compound & space group & system & functional & result & measured \\
\hline
HfCrCuS4 & Imma, no. 74 & - & r2SCAN & heat of formation -1.25 eV atom⁻¹ & - \\
MnTl2Se4 & I-42d, no. 122 & double counting: following, kelvin: 600 & PBEsol+DMFT at 600 K, paramagnetic & PM-state E_gap (DMFT) 1.0 eV; maximum persistent local moment μ_loc (one Cartesian component, paramagnetic DMFT) 4.7 μ_B; largest instantaneous local magnetic moment along one axis from DMFT 4.76 μ_B & - \\
LiTiPtIn & F-43m & - & optB86b-vdW & total magnetic moment per atom 0.00 Bohr magnetons per atom & - \\
ν-europium borate & - & - & r2SCAN & total magnetic moment per atom 1.20 Bohr magnetons per atom & - \\
Tc3Nb3K2Te6 & P-6, no. 174 & - & PET-MAD, harmonic, on a structure that the potential relaxed and DFT didn't & wavenumber of the lowest-lying q = 0 optical phonon computed with an ML potential (negative for an unstable mode) 35 cm^-1; ω_max(Γ) (MLIP, no LO-TO splitting) 294 cm^-1; lowest cell-doubling zone-boundary phonon frequency (MLIP, imaginary modes shown as negative) 18 cm^-1; largest imaginary phonon frequency from a machine-learning potential (given as negative, 0 if none) 0 cm^-1; MLIP maximum phonon frequency 305 cm^-1; first moment of the normalised phonon DOS from a machine-learned potential 128 cm^-1 & - \\
CrAuBe2O4 & R-3m, no. 166 & - & r²SCAN+U & heat of formation -2.25 eV atom⁻¹ & - \\
IrCu2Li2O6 & C2/m, no. 12 & - & r2SCAN & volumetric mass density 6.30 g/cm^3; E_coh 4.32 eV atom⁻¹ & - \\
VAl3O6 & R32, no. 155 & - & PBE & total magnetic moment per atom 0.20 Bohr magnetons per atom & - \\
SrAlSbTe4 & P2/c & - & r2SCAN & volumetric mass density 4.86 g/cm^3; E_hull (compound itself excluded from the hull) 67 meV per atom; E_coh 3.21 eV atom⁻¹ & - \\
wurtzite gallium phosphide & P63mc, no. 186 & - & HSE06 & heat of formation -0.51 eV atom⁻¹ & GaP (zincblende, F-43m): formation enthalpy = -100.2 kJ/mol, or -0.5193 eV/atom (298 K) \\
Ga2TlClF6 & Cm, no. 8 & - & HSE06 & calculated minimum direct band gap 4.99 eV & - \\
MnCaAs & P4/nmm, no. 129 & - & r2SCAN & volumetric mass density 4.51 g/cm^3; E_coh 3.55 eV atom⁻¹; total density of states (TDOS) at EF 0.26 per eV per atom & - \\
FeBaO3 & C2/m, no. 12 & - & r2SCAN & cell volume per atom 12.9 Å^3/atom & FeBaO3 (R3m): volume = 13.08 Å³/atom (293 K, diffraction) \\
BiCuF6 & P42/m & - & r2SCAN & cell volume per atom 12.3 Å^3/atom & - \\
Ag2PS3 & P-31m & - & r²SCANh & calculated electronic band gap 1.13 eV & - \\
PtPaGe & P3m1, no. 156 & - & r2SCAN & volumetric mass density 13.70 g/cm^3; E_coh 6.27 eV atom⁻¹; total density of states (TDOS) at EF 0.713 per eV per atom & - \\
U2OsSi & I4/mmm & no spin & r2SCAN & heat of formation -0.24 eV atom⁻¹ & - \\
AlIn2FeO6 & P-6m2, no. 187 & - & r²SCAN+U & heat of formation -2.22 eV atom⁻¹ & - \\
tetragonal CoLa2O4 & I4/mmm, no. 139 & - & r²SCAN linear response, Monte Carlo & AFM transition temperature T_N from linear-response Jij 252 K & CoLa2O4 (Cmce): Néel temperature = 274.7 K (single crystal, neutron diffraction) \\
D019 AlLa3 & - & - & r2SCAN & cell volume per atom 30.9 Å^3/atom & - \\
Ga2Nb3 & P4/mbm, no. 127 & - & PBE & total magnetic moment per atom 0.00 Bohr magnetons per atom & - \\
Mn3Cu3SiAs2 & P-62m & - & r2SCAN & cell volume per atom 14.4 Å^3/atom & - \\
MnSrO2 & P63mc, no. 186 & - & r2SCAN & volumetric mass density 4.68 g/cm^3; E_hull (compound itself excluded from the hull) 166 meV per atom; E_coh 5.00 eV atom⁻¹ & - \\
K4CrSe2Cl3 & P63/mmc & - & r²SCAN+rVV10 & volumetric mass density 2.96 g/cm^3; E_hull (compound itself excluded from the hull) 53 meV per atom; E_coh 3.45 eV atom⁻¹ & - \\
Ta6Mg3O11 & P-3m1, no. 164 & - & PBE & total magnetic moment per atom 0.00 Bohr magnetons per atom & - \\
NiCrSi2 & P21, no. 4 & - & PBE & volumetric mass density 5.88 g/cm^3; E_hull (compound itself excluded from the hull) 55 meV per atom; E_coh 4.88 eV atom⁻¹; total density of states (TDOS) at EF 0.41 per eV per atom & - \\
Fe2CuNaSe4 & Cm, no. 8 & - & r2SCAN & total magnetic moment per atom 0.00 Bohr magnetons per atom & - \\
C5H4OS2 & P21, no. 4 & - & revPBE+D3 & total magnetic moment per atom 0.00 Bohr magnetons per atom & - \\
Ag15Pd3Mn2 & R-3m, no. 166 & - & r2SCAN & cell volume per atom 16.7 Å^3/atom & - \\
CuSi2O5 & Imma, no. 74 & - & r2SCAN & volumetric mass density 2.13 g/cm^3; E_hull (compound itself excluded from the hull) 55 meV per atom; E_coh 5.83 eV atom⁻¹ & - \\
Cs2NiAlO4 & I-4 & - & r²SCAN+U & total magnetic moment per atom 0.00 Bohr magnetons per atom & - \\
CdRh4Y & F-43m, no. 216 & - & r2SCAN & heat of formation -0.46 eV atom⁻¹ & - \\